PET-OMAD-S (machine-learned potential) predicts that Mg<sub>2</sub>SnPbS<sub>2</sub>Se<sub>2</sub> [Cm] has a cell volume per atom of 22.4 Å³ per atom. DFT (PBEsol) predicts that chromium diphosphide [P6<sub>3</sub>/mmc] has an elastic stiffness coefficient c<sub>33</sub> of 485.4 GPa, an elastic stiffness coefficient c<sub>44</sub> of 101.2 GPa, an isotropic Poisson ratio (VRH) of 0.288, a polycrystalline P-wave velocity of 7.473 km/s, a v<sub>t</sub> (polycrystal) of 4.075 km/s and a Debye temperature from elastic constants of 561.1 K. MACE-MPA-0 (machine-learned potential) predicts that ScFe<sub>4</sub>Au [F-43m] has a wavenumber of the lowest-lying optical phonon at the Brillouin zone centre (negative if imaginary) of 98.29 cm^-1. hybrid DFT (HSE06) gives CuAl5 [Pmmm] (on the lattice of AgAl5) a computed electronic band gap of 0.00 eV. r²SCAN+rVV10 predicts that LaOs2Si2 [I4/mmm] has an electronic density of states near the Fermi level (within about 0.2 eV) of 0.445 states/eV per atom. DFT (r2SCAN) predicts that YAgSSe [Cmm2] (remark: without LO-TO splitting) has a highest Γ-point phonon frequency of 296 cm^-1. B3LYP predicts that BaSr<sub>3</sub>AsSe<sub>2</sub>I [Pm] has a K<sub>0</sub> of 33 GPa. DFT (r2SCAN) predicts that rhombohedral MnAgF6 [R-3] (remark: doubtful) has a cell volume per atom of 12.7 Å³ per atom. rigid-ion Morse (force field) predicts that nickel oxide [R-3m] (-2.25% [11-20] uniaxial strain) has a cell volume per atom of 9.1 Å³ per atom. In the lab, unstrained NiO (Fm-3m) shows a volume of 9.08 Å³/atom (diffraction). DFT (PBEsol) predicts that ZrNbCN [P4/mmm] has an elastic stiffness coefficient c<sub>13</sub> of 115.8 GPa, an elastic stiffness coefficient c<sub>33</sub> of 579.4 GPa, an elastic stiffness coefficient c<sub>44</sub> of 148.2 GPa, an isotropic Poisson ratio (VRH) of 0.235, a polycrystalline P-wave velocity of 8.398 km/s and a v<sub>t</sub> (polycrystal) of 4.941 km/s. DFT-LDA predicts that CdGa<sub>2</sub>Se<sub>2</sub>Te<sub>2</sub> [C2] (fixed MgGa<sub>2</sub>Se<sub>2</sub>Te<sub>2</sub> cell) has a computed electronic band gap of 1.01 eV. DFT (PBEsol) gives Zr3Ti6CN2 [C2/m] a K<sub>0</sub> of 143 GPa. MS-PBEl gives Ag<sub>2</sub>Ga<sub>2</sub>TeS<sub>3</sub> [C2] a hole eff. mass (directional harmonic avg.) of 0.346 m₀. hybrid DFT (HSE06) predicts that MoWTe<sub>4</sub> [P-6m2] (1:1 superlattice) has a computed electronic band gap of 1.21 eV. DFT (PBEsol) predicts that Cs<sub>2</sub>ScCl<sub>5</sub> [P4/mmm] has an arithmetic mean of the Voigt and Reuss shear moduli of 7.19 GPa, an isotropic Young's modulus in the Voigt–Reuss–Hill (VRH) scheme of 18.03 GPa, an elastic stiffness coefficient c<sub>11</sub> of 19.81 GPa, an elastic stiffness coefficient c<sub>12</sub> of 2.08 GPa and an elastic stiffness coefficient c<sub>13</sub> of 6.81 GPa. DFT (r2SCAN) gives YAl<sub>2</sub>GaN<sub>4</sub> [Pmm2] a wavenumber of the lowest-lying optical phonon at the Brillouin zone centre (negative if imaginary) of 131.2 cm^-1, a mean high-frequency relative permittivity of 5.400 and an isotropically averaged refractive index n(λ → ∞) of 2.324. rVV10 gives In<sub>2</sub>Ga<sub>2</sub>S<sub>3</sub>Se [R3m] (+2% biaxial strain parallel to (0001)) an E<sub>strain</sub> of 5.591 meV/atom and an average in-plane stress (σ<sub>xx</sub> + σ<sub>yy</sub>)/2 (tensile > 0) of 1.675 GPa. MACE-MPA-0 (machine-learned potential) gives barium zirconate [Cmmm] a wavenumber of the lowest-lying optical phonon at the Brillouin zone centre (negative if imaginary) of 53.21 cm^-1. DFT (r2SCAN) predicts that Sr<sub>3</sub>Ti<sub>2</sub>PbO<sub>9</sub> [P-3m1] has an electron effective mass of 0.52 m₀. PBEsol+DMFT gives Sc<sub>3</sub>HfZr<sub>2</sub>Ni<sub>6</sub> [C2/m] (+2% biaxial strain parallel to (001)) a highest long-lived on-site d-electron moment in the paramagnetic (PM) phase of 0.071 μB, a largest instantaneous d-shell magnetic moment of 1.038 μB and a quasi-particle mass in units of the bare band mass of 1.157. hybrid DFT (HSE06) gives NbRuSi [P-6m2] (+2% biaxial strain parallel to (10-10)) a wavenumber of the lowest-lying optical phonon at the Brillouin zone centre (negative if imaginary) of 126.2 cm^-1. DFT (PBEsol) gives ScCoAl<sub>5</sub> [P4/mmm] an elastic stiffness coefficient c<sub>33</sub> of 213.3 GPa, an elastic stiffness coefficient c<sub>44</sub> of 75.59 GPa, an isotropic Poisson ratio (VRH) of 0.210, a polycrystalline P-wave velocity of 7.626 km/s, a v<sub>t</sub> (polycrystal) of 4.619 km/s and a Debye temperature from elastic constants of 605.5 K. hybrid DFT (HSE06) gives Pt<sub>4</sub>Mg<sub>3</sub>In<sub>5</sub> [P-43m] (remark: without LO-TO splitting) a highest Γ-point phonon frequency of 237 cm^-1. revM06 gives TeSe<sub>2</sub> [R-3m] (+1% biaxial strain parallel to (0001)) (remark: doubtful) a computed direct gap E<sub>g</sub>,dir of 1.326 eV. LDA+SOC predicts that SiGe4C [P3m1] (+1.5% uniaxial strain along [1-100]) has a computed electronic band gap of 0.00 eV. DFT-LDA predicts that CaPdO<sub>3</sub> [Cmcm] has a cell volume per atom of 10.7 Å³ per atom. DFT (r2SCAN) predicts that aluminum vanadate [Cmcm] has a crystal density of 3.647 g/cm^3, a nearest-neighbor distance averaged over all atoms of 1.739 angstrom, a lattice parameter a of 5.498 angstrom, a b lattice parameter of 8.070 angstrom, a c of 5.825 angstrom and a mean nearest-neighbour (NN) distance of aluminum for a coordination number of 6 of 1.914 angstrom. MACE-MPA-0 (machine-learned potential) predicts that AgAlSnTe<sub>4</sub> [I-4] has a wavenumber of the lowest-lying optical phonon at the Brillouin zone centre (negative if imaginary) of 39.66 cm^-1. optB86b-vdW gives Lu<sub>3</sub>ScS<sub>3</sub>O<sub>4</sub> [Amm2] (remark: doubtful: it includes the strain energy of another functional's geometry) a ΔE<sub>f</sub> of -3.03 eV/atom. hybrid DFT (HSE06) gives Ca2Zn2SiGe [P-6m2] a K<sub>0</sub> of 55 GPa. DFT (r2SCAN) gives barium zirconium selenide [Cmmm] (fixed BaZrS<sub>3</sub> cell) a wavenumber of the lowest-lying optical phonon at the Brillouin zone centre (negative if imaginary) of -29.42 cm^-1. DFT (PBEsol) predicts that magnesium niobate [C2/m] has an average distance from the Nb site to its 5 nearest neighbors of 1.957 angstrom.